Computed values

compound  space group  theory  cell volume per atom [Å³ per atom]  expt.
YPd7P2  I4/mmm  r²SCAN  16.0  -
eta-AuSn4  Ccce  r²SCAN  25.5  AuSn4 (Aea2): volume = 24.84 Å³/atom (diffraction)
Sc8C3Se2  C2/m  r²SCAN  18.9  -
Tl2InPaS5  Cmc21  r2SCAN+rVV10  26.7  -
PtAgZn6  P-6m2  r²SCAN  14.3  -
orthorhombic NaClO4  Cmcm  r²SCAN  13.2  volume = 13.58 Å³/atom (diffraction)
C14H10S5  P-1  r2SCAN+rVV10  11.7  -
Gd3Al4CmO12  Pm  r²SCAN  10.4  -
Ti19O30  P1  r2SCAN+U  10.9  -
Ag2(O2)F3  P-1  r²SCAN  13.9  -
CsLaFe4P4  P4/mmm  r²SCAN  19.3  -
K4Sr2SnP4  Cc  r2SCAN+rVV10  30.4  -
VS4I  P-1  r2SCAN+rVV10  24.9  -
Sc3ZrZn4  P4/mmm  r²SCAN  18.4  -
Ga3O3N  Pm  r²SCAN  12.8  -
Ca2Ni4RhGe3  P-4m2  r²SCAN  15.9  -